Calculated properties

Zr3NbO (P4/mbm)
functional: r²SCAN
volume per atom: 17.9 A^3/atom

orthorhombic SrCaSn (Pnma)
functional: r2SCAN+rVV10
volume per atom: 34.5 A^3/atom
observed: volume 35.12 Å³/atom (diffraction)

orthorhombic HfZr<sub>2</sub>Ir<sub>3</sub> (Immm)
functional: r²SCAN
volume per atom: 18.1 A^3/atom

orthorhombic NdRe<sub>2</sub>Fe<sub>10</sub> (Immm)
functional: r²SCAN
volume per atom: 13.7 A^3/atom

La2InO (Cmcm)
functional: r²SCAN
volume per atom: 24.1 A^3/atom

orthorhombic SrCu<sub>2</sub>SiSe<sub>4</sub> (I222)
functional: HSE06
volume per atom: 23.8 A^3/atom

orthorhombic Zr<sub>6</sub>MnZn<sub>5</sub> (Immm)
functional: r²SCAN
volume per atom: 18.0 A^3/atom

CdZnS2 (P-4m2)
functional: r²SCAN
volume per atom: 22.3 A^3/atom